According to BLYP, Nb2CuTl3Se12 in P21/c, no. 14 (remark: it relaxed far from the starting structure) has a lattice constant a of 10.555 Å, a lattice constant b of 15.362 Å, a lattice constant c of 18.281 Å and a cell angle β of 120.24 degrees.
According to optB88-vdW, Ru4LaSb12 in Im-3, no. 204 has an elastic constant C33 of 186 GPa, an elastic constant C44 of 38.4 GPa and an elastic constant C66 of 38.4 GPa.
At the GGA-PBEsol level, Li2ZnGe in F-43m shows an energy of formation of -0.3 eV/atom.
At the HSE06+D3 level, cubic InP in F-43m, no. 216 shows a TO phonon at Γ of 315 cm⁻¹. As measured, it has a zone-centre TO phonon of 303 cm⁻¹ (300 K, absorption spectra).
At the rev-vdW-DF2 level, AuSrSi3 in I4mm, no. 107 shows a longitudinal speed of sound of 4.72 km/s, a transverse speed of sound of 2.55 km/s and a Debye temperature of 314 K. Experimentally, it has a Debye temperature of 410 K (polycrystal, calorimetric, low-temperature specific heat).
At the HSE06+D3 level, rock salt CsH in Fm-3m, no. 225 shows a volume of 30 Å³/atom. Experiment gives it a volume of 32.40 Å³/atom (diffraction).
At the HSE level, α-Al2O3 in R-3c, no. 167 shows a computed band gap of 8.1 eV. Experimentally, Al2O3 (R-3c) has a band gap of 8.8 eV.
At the r2SCANh level, NaInSe2 in R-3m shows a computed least direct gap of 2.29 eV.
According to CAM-B3LYP, orthorhombic perovskite HfSrO3 in Pnma, no. 62 (using the r²SCAN-relaxed structure) has a computed band gap of 9.0 eV. When HfSrO3 (Pnma) is measured, the band gap is 6.1 eV (film, spectroscopic ellipsometry).
At the BLYP level, BaSnS2 in P21/c (remark: it relaxed far from the starting structure) shows a lattice constant a of 6.390 Å, a lattice constant b of 13.045 Å, a lattice constant c of 6.464 Å and a cell angle β of 91.14 degrees. In experiments on it, a = 6.092, b = 12.162, c = 6.246 Å (monoclinic, P21/c setting, powder XRD, on the paper's own axes).
At the B3LYP level, braunite (Mn7SiO12) shows a bulk modulus of 180 GPa.
According to G0W0@r2SCAN, Ni3TeO6 in R3, no. 146 (at the r2SCAN+U geometry) has a computed band gap of 2.7 eV. In experiments on Ni3TeO6 (R3), the optical gap is 2.6 eV (roughly, the onset of strong interband transitions, at 4.2 and 300 K, from optical transmittance, on a single crystal).
According to GGA-PBE, Cr2K3P3S12 in P21/c, no. 14 (remark: it relaxed far from the starting structure) has a volume of 29 Å³/atom. Measurements on it find a volume of 26.15 Å³/atom (diffraction).
At the r2SCAN+rVV10 level, half-Heusler BiPdGd shows a volume of 25 Å³/atom.
At the AM05 level, cubic BaF2 in Fm-3m, no. 225 shows a lattice constant a of 6.178 Å. In the lab, it shows a = 6.19 Å.
At the r2SCAN0 level, spinel Cr2FeS4 shows a volume of 18 Å³/atom. As measured, it has a volume of 17.85 Å³/atom (diffraction).
According to PBE+U, triclinic WCuO4 has a computed band gap of 0.8 eV. Experimentally, it has a band gap of 2.3 eV (triclinic, wolframite-related, 300 K, optical absorption).
At the RPBE level, fcc Pd shows an isotropic shear modulus of 42.3 GPa, an isotropic Young's modulus of 116 GPa, an isotropic Poisson's ratio of 0.368, an elastic constant C11 of 175 GPa, an elastic constant C12 of 132 GPa and an elastic constant C13 of 132 GPa. Experimentally, it has a shear modulus of 48.3 GPa, a Young's modulus of 121 GPa (isotropic mean value), a Poisson's ratio of 0.38, a C11 of 227.1 GPa (fcc, 298 K) and a C12 of 176.04 GPa (single crystal, 300 K).
According to LC-ωPBE, Ag7PbP3S12 in P21/c (on the r2SCAN structure) has a computed least direct gap of 7.44 eV.
At the r2SCAN0 level, alpha-GeSe in Pnma, no. 62 shows a computed band gap of 2.2 eV. Experiment gives it a band gap of 1.0 eV (single crystal, optical absorption).
At the HSE level, Ba2ZnSi2O7 in C2/c shows a volume of 15 Å³/atom. Measurements on it find a volume of 14.81 Å³/atom (293 K, diffraction).
According to B3LYP, NaI in Fm-3m, no. 225 has a lattice constant a of 6.586 Å. In experiments on it, a = 6.46 Å (rock-salt (B1), 298 K).
At the r2SCAN+rVV10 level, Mg2EuSb2 in P-3m1, no. 164 shows a volume of 29 Å³/atom. In the lab, it shows a volume of 29.49 Å³/atom (diffraction).
At the LAK level, sodalite-type WAl6Ca4O16 in I-43m, no. 217 shows a bulk modulus of 91 GPa. Experimentally, WAl6Ca4O16 (sodalite type) has a bulk modulus of 59 GPa.
According to PBEsol-1/2, GaDy4SbS9 in Aea2, no. 41 (using the r²SCAN-relaxed structure) (remark: 4f levels left out) has a computed least direct gap of 3.28 eV. Experiment gives GaDy4SbS9 (Aea2) a band gap of 2.58 eV (orthorhombic).
According to PBE0, CrSb2 in Pnnm, no. 58 has a computed band gap of 0.0 eV. As measured, it has a band gap of 0.14 eV (orthorhombic marcasite, electrical resistivity).
According to HSE, Cs2CdGe3Se8 in P212121 has a computed band gap of 2.6 eV. Experimentally, it has a band gap of 2.49 eV (orthorhombic).
At the r2SCAN+D4 level, orthorhombic CuTe shows a volume of 23 Å³/atom. Experiment gives it a volume of 22.45 Å³/atom (diffraction).
At the GGA-PBEsol level, BiTl2P2S7 in C2/c, no. 15 shows a lattice constant a of 23.019 Å, a lattice constant b of 6.629 Å, a lattice constant c of 18.454 Å and a cell angle β of 120.53 degrees.
According to revPBE, Nb3Br8 in R-3m, no. 166 (remark: it relaxed far from the starting structure) has a volume of 37 Å³/atom. Measurements on it find a volume of 25.64 Å³/atom (diffraction).
At the revPBE level, YCl3 in C2/m (remark: it relaxed far from the starting structure) shows an energy of formation of -2.3 eV/atom. Experimentally, it has a formation enthalpy of -982 kJ/mol (298 K).
At the B3LYP level, MnWO4 in P2/c (remark: without LO-TO splitting) shows a top optical phonon of 878 cm-1. As measured, it has a highest zone-centre phonon of 885 cm⁻¹ (Raman and IR spectroscopy).